Computed values

DFT (PBEsol) run on LaY3Sc4O12 in Pm, #6 finished: calculated band gap = 4.27 eV
DFT (PBE) run on cubic cadmium(II) telluride finished: volume = 35.9 Å³/atom [observed: volume 34.01 Å³/atom (diffraction)]